We ran PBEsol on Na2MnSiSe4 [P-4, no. 81] (+0.5% biaxial strain in the (100) plane) and found that its lattice constant c is 8.923 Å, its ρ_calc is 3.615 g/cm³, its mean distance to the closest neighbouring atom is 2.477 Å, its shortest Se nearest-neighbour distance is 2.288 Å, its distance from Se to its farthest first-shell neighbor is 2.476 Å and its ε_⊥ (normal to the (100) plane) is -0.447 %.
We ran mBEEF on Mg4CrSTe4 [I-4, no. 82] (remark: doubtful: it includes the strain energy of another functional's geometry) and found that its E_form is -0.94 eV per atom.
We ran HISS+SOC on V3Pb [Cmcm] and found that its volume per atom is 15.7 Å3/atom. Experiment gives V3Pb (Pm-3n) a volume of 15.04 Å³/atom (diffraction).
When Na4GaCl5 [C2/m, no. 12] (+1% biaxial strain in the (001) plane) is calculated with PBEsol, the volume per atom is 23.1 Å3/atom.
We ran MACE-MPA-0 (machine-learned potential) on Ti5WMn4 [P4/mmm] (at 4 GPa) and found that its volume per atom is 13.5 Å3/atom.
When Ni5PdSi3 [Amm2, no. 38] is calculated with HSE06, the mean density of states in a window of roughly ±0.2 eV centred on E_F is 0.222 states/eV per atom.
We ran r²SCAN on Co3GaC [Pm-3m, no. 221] and found that its incompressibility is 252 GPa.
We ran r2SCAN+rVV10 on W2Ru2Cu3Ni [Cmmm, no. 65] and found that its mean density of states in a window of roughly ±0.4 eV centred on E_F is 0.703 states/eV per atom.
When LaPd [Cmcm] is calculated with vdW-DF3-opt2, the computed bandgap energy is 0.00 eV.
We ran SCAN+rVV10 on Sc3UCo6Ge2 [P3m1] and found that its mean density of states in a window of roughly ±0.4 eV centred on E_F is 0.962 states/eV per atom.
We ran PET-OMat-S (machine-learned potential) on Sc2InTe [P63/mmc, no. 194] (on the lattice of Sc2InSe) and found that its polycrystalline shear modulus in the Voigt-Reuss-Hill approximation is 22.95 GPa, its aggregate Young's modulus Y (VRH) is 63.27 GPa, its single-crystal elastic constant C11 is 95.54 GPa, its single-crystal elastic constant C12 is 72.62 GPa, its single-crystal elastic constant C13 is 88.99 GPa and its single-crystal elastic constant C33 is 120.6 GPa.
When In5N2P3 [Imm2, no. 44] is calculated with PET-OMat-S (machine-learned potential), the lowest optical-branch frequency at the BZ center (negative for an imaginary mode) is 53.35 cm-1.
We ran HSE06 on ScSnCl5 [Immm, no. 71] and found that its computed bandgap energy is 3.22 eV.
When Cs2InF5 [P4/mmm] (-0.75% biaxial strain in the (001) plane) is calculated with LDA, the computed E_g^dir is 4.918 eV.
When ZrNbGa [I4/mmm, no. 139] (+3% uniaxial strain along [110]) is calculated with r²SCAN, the lattice constant a is 3.907 Å, the lattice constant c is 15.12 Å, the ρ_calc is 7.309 g/cm³, the mean distance to the closest neighbouring atom is 2.767 Å, the shortest Nb nearest-neighbour distance is 2.717 Å and the distance from Nb to its farthest first-shell neighbor is 2.821 Å.
When NbRh2Co [P4/mmm] is calculated with HSE06 (remark: without LO-TO splitting), the highest-frequency Γ mode without LO–TO splitting is 251 cm-1.
We ran HSE06 on Co2IrNi [P4/mmm, no. 123] and found that its mean density of states in a window of roughly ±0.2 eV centred on E_F is 0.360 states/eV per atom, its spin polarization near the Fermi level is -41.12 % and its maximum site-projected spin moment is 2.182 μ_B.
When TiSi2O6 [C2, no. 5] is calculated with HSE06, the computed E_g^dir is 6.099 eV.
We ran r²SCAN on Cs2Zn2SbP [P-6m2, no. 187] and found that its E_form is -0.46 eV per atom.
When Ti5CrMn6 [Immm, no. 71] (-1.5% uniaxial strain along [010]) is calculated with MACE-MPA-0 (machine-learned potential), the volume per atom is 12.8 Å3/atom.
When β-InSe [P63/mmc] (at 2 GPa) is calculated with LDA, the volume per atom is 26.4 Å3/atom.
We ran SevenNet-0 (machine-learned potential) on Mn7Pt [P4/mmm, no. 123] (remark: not the ground state) and found that its E_form is 0.04 eV per atom.
We ran WC on MoCo4Ga3 [I4/mmm, no. 139] and found that its mean density of states in a window of roughly ±0.2 eV centred on E_F is 0.445 states/eV per atom, its spin polarization near the Fermi level is 50.21 % and its maximum site-projected spin moment is 0.752 μ_B.
We ran LDA on Ta2NbIr3In3 [Amm2, no. 38] and found that its mean density of states in a window of roughly ±0.2 eV centred on E_F is 0.432 states/eV per atom.